Mo3Co3Ag2 (#25) / AM05 / net magnetic moment μ: 0.38 μ_B/atom
La2Pt4InSn3 (#115) / PET-MAD-S 1.6 (machine-learned potential) / minimum optical phonon frequency ω_min at the Γ point (imaginary modes negative): -44.87 cm-1
Ru3Pt (#44) / PBEsol / near-Fermi-level density of states (DOS, window half-width ≈ 0.2 eV): 1.062 states/eV per atom / ⟨vF⟩: 3.943 10⁵ m/s
LiFeBr2I2 (#5), -0.75% (001) biaxial strain / r²SCAN / atomic volume: 35.9 A^3/atom
RbIrS2 (P-3m1) / r²SCAN+D3(BJ) / directional harmonic mean hole mass ⟨1/mh*⟩⁻¹: 0.938 m0
CuAl2-type AgIn2, ε_[001] = -0.75%, uniaxial / r²SCAN+SOC (remark: doubtful: the k-mesh, or the interpolation on it, may be too coarse) / energy relative to the unstrained structure: 0.404 meV/atom / tension-positive uniaxial stress: -0.370 GPa
SnSc2Te4 (I-4m2) / SevenNet-l3i5 (machine-learned potential) (remark: doubtful: it includes the strain energy of another functional's geometry) / formation energy per atom: -0.85 eV/atom
BaAuBi (P63/mmc) / PET-OMAD-S (machine-learned potential) / atomic volume: 31.8 A^3/atom; vs observed: volume = 31.84 Å³/atom (diffraction)
Au3Cu (Pmmn) / PBEsol / near-Fermi-level density of states (DOS, window half-width ≈ 0.2 eV): 0.293 states/eV per atom / total energy with respect to the Pm-3m structure: 12.78 meV/atom
LaSc3Se6 (Imm2) / WC / calculated Eg: 0.61 eV
C6H5IN2 (#2) / PET-MAD-S 1.6+D3(BJ) (machine-learned potential) / formation energy per atom: -0.02 eV/atom
AlNiO3 (#161) / MGGAC / net magnetic moment μ: 0.20 μ_B/atom
lacunar spinel Nb4GaS8 / PBEsol / near-Fermi-level density of states (DOS, window half-width ≈ 0.4 eV): 0.490 states/eV per atom
titanium(IV) selenide (#166), +1.6% (0001) biaxial strain / SOGGA (remark: doubtful: the average over energy may be far from the value at the Fermi level itself, and can even change the other way) / near-Fermi-level density of states (DOS, window half-width ≈ 0.2 eV): 0.310 states/eV per atom
Mn5CoNi (#160) / HSE06 / near-Fermi-level density of states (DOS, window half-width ≈ 0.2 eV): 0.790 states/eV per atom
C5H8N4O4 (#9), at p = 6 GPa / r²SCAN+D3(BJ) (remark: without LO-TO splitting) / highest optical phonon frequency at Γ: 3558 cm-1
Ge2H6O2S (#63), ε_[010] = -1.5%, uniaxial / r²SCAN+D3(BJ) (remark: doubtful) / directional harmonic mean hole mass ⟨1/mh*⟩⁻¹: 1.438 m0
In8AsP3Sb4 (C2) / PET-OMAD-S (machine-learned potential) / minimum optical phonon frequency ω_min at the Γ point (imaginary modes negative): 36.91 cm-1
ZrSn2PtS8 (#156), ε_[1-100] = +3%, uniaxial / rev-vdW-DF2 / calculated direct band gap: 1.057 eV
cubic ZrO2 (Fm-3m) / N12 / formation energy per atom: -3.38 eV/atom; vs observed: ZrO2 (monoclinic, P21/c): formation enthalpy = -261.5 kcal/mol (298 K)
Ti7C2N5 (#12) / PBEsol / near-Fermi-level density of states (DOS, window half-width ≈ 0.4 eV): 0.365 states/eV per atom
Dy2CuGa (#123), ε_[001] = -1.5%, uniaxial / HISS (remark: not the ground state) / calculated Eg: 0.00 eV
Co2VSi2 (#139) / WC / near-Fermi-level density of states (DOS, window half-width ≈ 0.2 eV): 0.703 states/eV per atom
CHN5O3 (Cc), -1.6% uniaxial strain along [001] / DD-r²SCANH / calculated direct band gap: 7.087 eV